PET-OMat-S+D3(BJ) (machine-learned potential) run on Br4Cl2Cs2S [I4/mmm, tetragonal] finished: E_f = -1.24 eV atom⁻¹
HSE06 run on β-NOTa [P2_1/c, monoclinic], under 15 GPa finished: mean atomic volume = 10.1 Å^3/atom [expt.: NOTa (P21/c) at ambient pressure: volume 10.76 Å³/atom (diffraction)]
PBEsol run on PbRh6Sn [C2/m, monoclinic], C2/m configuration finished: E_f = -0.10 eV atom⁻¹
PBEsol+SOC run on C2GeHf4Zn [P-6m2, hexagonal] finished: mean atomic volume = 15.7 Å^3/atom
TPSS run on CrMnNi6 [P4/mmm] finished: magnetic moment per atom = 0.79 μ_B/atom
SevenNet-l3i5 (machine-learned potential) run on Cu2RuTa [Pmmn, orthorhombic] finished: lowest q = 0 optical phonon frequency ν_opt (minus sign if imaginary) = 55.56 1/cm
PBEsol run on Co2FeNiPd [P-1, triclinic], P-1 configuration, 60% heteroatomic pairs finished: E_f = 0.05 eV atom⁻¹
r2SCAN run on F4Rb2V [I4/mmm, tetragonal], ↑↑↓ finished: magnetic moment per atom = 0.14 μ_B/atom
r2SCAN run on MoNi3 [Pm-3n] finished: G_H = 46.59 GPa, isotropic Young's modulus in the Voigt–Reuss–Hill (VRH) scheme = 131.6 GPa, total-energy difference E − E_Pmmn = 58.30 meV atom⁻¹, Poisson's ratio ν_H in the Hill approximation = 0.412
r2SCAN run on Co4Sc3V [R-3m, rhombohedral], lattice fixed to that of Sc3VRu4 (remark: doubtful) finished: magnetic moment per atom = 0.26 μ_B/atom
HSE06 run on tetragonal AgGaS2 finished: mean atomic volume = 21.7 Å^3/atom [expt.: volume 21.30 Å³/atom (diffraction)]
PET-MAD-S 1.6 (machine-learned potential) run on rhombohedral CuLaO3, +2% axial strain in the [11-20] direction finished: mean atomic volume = 11.4 Å^3/atom [expt.: unstrained CuLaO3 (R-3c): volume 11.54 Å³/atom (diffraction)]
r2SCAN run on HfMgMn2O6 [R3, rhombohedral] finished: hole effective mass (harmonic mean over directions) = 0.723 mₑ, maximum spin magnetic moment on a single atom = 4.266 μB
r2SCAN+D3(BJ) run on C6H8N10O10 [P-1], +0.8% biaxial strain in the (010) plane finished: theoretical E_g = 2.60 eV
r2SCAN+D3(BJ) run on C8H8Br4 [P2_1/c, monoclinic], under 1 GPa (remark: doubtful) finished: effective mass of electrons = 2.22 mₑ
r2SCAN run on orthorhombic FeSi2 finished: Debye temperature (elastic) = 769.0 K [expt.: Debye temperature 630 K (0 K, calorimetric, heat capacity)]
r2SCAN run on BaO8SnV2 [P-3m1, trigonal] finished: G_H = 29.93 GPa, isotropic Young's modulus in the Voigt–Reuss–Hill (VRH) scheme = 78.53 GPa, elastic stiffness constant C11 = 140.2 GPa, elastic stiffness constant C12 = 70.65 GPa, elastic stiffness constant C13 = 36.29 GPa
HSE06 run on B2Sc [C2/m, monoclinic], lattice fixed to that of ScC2 finished: theoretical E_g = 0.00 eV [expt.: unstrained B2Sc (phase not stated): band gap 0 eV (metallic, no gap)]
PBEsol run on CaGeLa2O6 [R-3, rhombohedral] finished: effective mass of electrons = 1.50 mₑ
rev-vdW-DF2 run on HfTe5 [Cmcm, orthorhombic], -1.5% axial strain in the [100] direction finished: theoretical E_g = 0.00 eV [expt.: unstrained HfTe5 (Cmcm): band gap 0.03 eV (single crystal, 185 K, ARPES)]
WC run on GeHf2O8Si [P-4m2, tetragonal] finished: hole effective mass (harmonic mean over directions) = 3.311 mₑ
PET-OMAD-S (machine-learned potential) run on HgPt2Sc [P4/mmm, tetragonal] finished: mean atomic volume = 16.8 Å^3/atom
PBEsol run on CdLi2S4Si [I-42m, tetragonal] finished: elastic stiffness constant C33 = 52.75 GPa, elastic stiffness constant C44 = 20.53 GPa, Poisson's ratio ν_H in the Hill approximation = 0.321, longitudinal wave velocity of the polycrystalline aggregate = 4.922 km/s, polycrystalline shear wave velocity = 2.526 km/s, Debye temperature (elastic) = 309.6 K
GW (G0W0@r2SCAN) run on CGeSiSn [I2_12_12_1, orthorhombic], +2% axial strain in the [010] direction finished: theoretical E_g = 0.94 eV